[DFT (PBEsol)] MgSiO₃ (magnesium metasilicate) [Cm], +0.75% biaxial strain in the (100) plane: energy relative to the unstrained cell = 0.599 meV/atom, mean in-plane stress, positive in tension = 1.292 GPa
[DFT (PBEsol)] Pb₂ZrGeN₄ [Cm], at 5 GPa: volume = 15.4 Å³ per atom
[DFT (PBE)] SnSi₅C₆ [P3m1] (remark: doubtful: it includes the strain energy of another functional's geometry): formation energy = 0.01 eV per atom
[DFT (PBEsol)] MgPtTiO4 [Imma], -1% uniaxial strain along [001]: lattice constant a = 5.722 Å, lattice constant b = 5.930 Å, lattice constant c = 9.750 Å, density = 6.652 g/cm³, mean distance to the nearest neighbour = 1.990 Å, shortest distance from Mg to its first shell of neighbours = 1.995 Å
[PBE+D3(BJ)] WMo3S8 [Imm2], -0.5% biaxial strain in the (010) plane (remark: doubtful): electron effective mass = 0.55 electron masses
[DFT (PBE)] CsTi2P2 [I4/mmm]: density of states within about 0.2 eV of the Fermi level = 0.609 states/eV per atom
[DFT-LDA] B1 potassium iodide: bulk modulus = 16 GPa; vs measured: bulk modulus 11.7 GPa (rocksalt, 293 K)
[DFT (PBEsol)] intermetallic SnBi [I4̄m2], +1.2% biaxial strain in the (100) plane: lowest optical phonon at the zone centre (negative if imaginary) = 39.64 cm⁻¹
[DFT (PBEsol)] ordered Zr₀.₅Hf₀.₅S₂ [P4̄m2]: volume = 19.9 Å³ per atom
[r²SCAN+D3(BJ)-ATM] HfSn2S3Se3 [P3m1]: volume = 24.6 Å³ per atom
[DFT (PBE)] Ni₂B (dinickel boride) [I4/mcm]: volume = 8.8 Å³ per atom; vs measured: volume 8.82 Å³/atom (diffraction)
[HSE06@PBE] AlBN₂ [Pmc2₁], +3% uniaxial strain along [100], other dimensions held: theoretical smallest direct gap = 5.770 eV